Simulation summary

(10-10) Mg2Tl surface (No. 189), slab thickness = 14.1 Å by r2SCAN meta-GGA → average nearest-neighbor distance 2.976 Å, extent of the slab's atomic coordinates along the surface normal 12.17 Å, shortest interatomic contact 2.918 Å
CsSnF3 (cesium tin fluoride) (No. 62), (010) facet, slab thickness = 4.5 Å by HISS+SOC → computed energy band gap 5.62 eV
ordered K0.8Na0.2At (No. 166) by GGA-PBEsol → computed max. energy gap near E_F 2.775 eV, computed HOMO-LUMO gap 2.775 eV
ordered ZrIn0.5Al0.5 (No. 139) by r2SCAN meta-GGA → unit-cell edge length a 4.358 Å, lattice parameter c 8.683 Å
Li2O (lithium oxide) (No. 136), (001) facet, slab thickness = 4.6 Å by SCAN → EA 1.82 eV
MgY2HfO6 (No. 146), neutral Mg vacancy, 40-atom supercell by GGA-PBEsol (remark: doubtful: the cell isn't fully relaxed) → net spin magnetization integrated over the cell 2 Bohr magnetons, maximum site-projected spin moment 0.423 Bohr magnetons
BaSrCdPBi (No. 36) by GGA-PBEsol → lowest q = 0 optical phonon frequency ν_opt (minus sign if imaginary) 33.40 cm^-1
HgAs2 (No. 164) by PET-OMAD-S+D3(BJ) (machine-learned potential) → volume 21.1 A^3/atom
Ta2W3S10 (P1) by HSE06+D3(BJ) → density of states N(E) averaged over approximately E_F ± 0.4 eV 0.228 states/eV per atom
PbP2O6 (No. 14), neutral P vacancy (site 1 of 4), 72-atom supercell by PBEsol+SOC → net spin magnetization integrated over the cell 1.003 Bohr magnetons, maximum site-projected spin moment 0.429 Bohr magnetons, maximum magnitude of the site-projected orbital moment 0.002 Bohr magnetons
AlAsSiS, In-on-Al substitution in a sheet, 1/12 substitution by DFT-LDA (remark: doubtful) → EA 3.93 eV
ZnVO3 (P-1), (001) surface, 15.0 Å film by GGA-PBEsol → magnetic moment per atom 0.20 μB per atom
Ca2Pd (No. 157), Zn-on-Pd substitution (site 2 of 2), 1/9 substitution by r2SCAN meta-GGA → unit-cell edge length a 8.002 Å, lattice parameter c 4.425 Å, average of the 9 shortest interatomic distances from the doping site 3.259 Å, volume change per atom 1.396 %
Ti2Pd2InSb (No. 43) by optB88-vdW → computed max. energy gap near E_F 0.483 eV, computed HOMO-LUMO gap 0.483 eV
TaNi14Ga (No. 123), Mn-on-Ni substitution (site 1 of 5), 1/28 substitution by r2SCAN meta-GGA → unit-cell edge length a 5.027 Å, lattice parameter c 7.051 Å, average of the 12 shortest interatomic distances from the doping site 2.518 Å, volume change per atom 0.727 %
MnN (manganese mononitride) (No. 225), Br-on-N substitution, 1/16 substitution by GGA-PBEsol (remark: not the ground state) → unit-cell edge length a 4.126 Å, average of the 6 shortest interatomic distances from the doping site 2.325 Å, volume change per atom 6.588 %
ScTlGeCl6, thin film exposing the (11-20) face, thickness: approx. 10 Å, indexing: ordered cell by N12-SX → computed energy band gap 4.15 eV
NbRu2Al (Fm-3m), V substituting for Al, 1 in 8 by rMS-RPBEl → density of states N(E) averaged over approximately E_F ± 0.4 eV 0.142 states/eV per atom, spin polarization near E_F 33.83 %, net spin magnetization integrated over the cell 1.692 Bohr magnetons, maximum site-projected spin moment 1.337 Bohr magnetons
(11-20) ordered Mg0.25Cd0.25Zn0.5Te surface (No. 156), slab thickness = 11.0 Å by HSE06 hybrid DFT → ionization potential 5.95 eV
Ca2HgBr6 (No. 12) by r2SCAN+D3(BJ) → unit-cell edge length a 14.47 Å, cell length b 4.167 Å, lattice parameter c 9.586 Å
(100) ordered NaBr0.2I0.8 surface (No. 139), slab thickness = 9.0 Å by HSE06 hybrid DFT → EA 2.14 eV
Hf4TaC5 (No. 166), neutral C vacancy (site 1 of 3), 30-atom supercell by revTPSS → density of states N(E) averaged over approximately E_F ± 0.4 eV 0.223 states/eV per atom
(110) RhNiZn2 surface (No. 225), slab thickness = 8.2 Å by BLYP (remark: doubtful: it includes the strain energy of another functional's geometry) → E_surf 1.30 J/m²
La3Pt2NiIn3 (P-62m), (10-10) surface, 6.6 Å film by HISS → WF 2.61 eV
CoCu4Al2 (R-3m), Fe substituting for Cu (next to 12 Cu), 25% Fe by r2SCAN meta-GGA → unit-cell edge length a 2.634 Å, lattice parameter c 43.10 Å, average of the 12 shortest interatomic distances from the doping site 2.607 Å, volume change per atom 0.916 %
Nb6CoRh (No. 200) by MS0 → volume 16.4 A^3/atom
(010) NaHClBr surface (No. 8), slab thickness = 6.6 Å by GGA-PBEsol → E_surf 0.14 J/m²
RbTl2F7 (No. 65) by N12 → average high-frequency dielectric constant 2.700, n_avg (long-wavelength limit, mean over directions) 1.643
LuPtAl (No. 62) by r2SCAN meta-GGA → formation enthalpy -1.26 eV atom⁻¹
(101) t-hafnium oxide surface, slab thickness = 8.8 Å by HSE06 hybrid DFT → computed E_g^dir 6.115 eV; vs lab value: bulk HfO2 (monoclinic, P21/c): smallest direct gap 5.61 eV (powder, 300 K, diffuse reflectance)
Hg2Zn5Se7 (No. 44), Cu-on-Hg substitution, 1/4 substitution by DFT-LDA (remark: doubtful: the moment doesn't fit the electron count, so bands are partly filled on this k-mesh) → net spin magnetization integrated over the cell 0.529 Bohr magnetons, maximum site-projected spin moment 0.139 Bohr magnetons
Ag3In4Sn (No. 156), neutral interstitial N, 32-atom supercell, referenced to the pure elements by r2SCAN meta-GGA → formation energy 1.47 eV